DFT results

DD-RSH-CAM with spin-orbit coupling run on tetragonal HgSe4SnTl2 (I-42m) finished: theoretical Eg = 0.99 eV; vs experiment: band gap = 1.26 eV
r2SCAN run on orthorhombic Al2GeMn (Cmcm), (010)-oriented surface finished: surface formation energy = 1.33 J m-2
the study of a defect (r²SCAN, against HSE06's band edges, with one trapped carrier's self-interaction removed) run on Ca3Sn2O7 (Cmc21), Sb on Sn's site finished: mid-gap defect formation energy in the most favourable chemical-potential limit = -1.02 eV
r2SCAN run on monoclinic Cu16InLa7O32 (C2), (100)-oriented surface finished: surface formation energy = 1.19 J m-2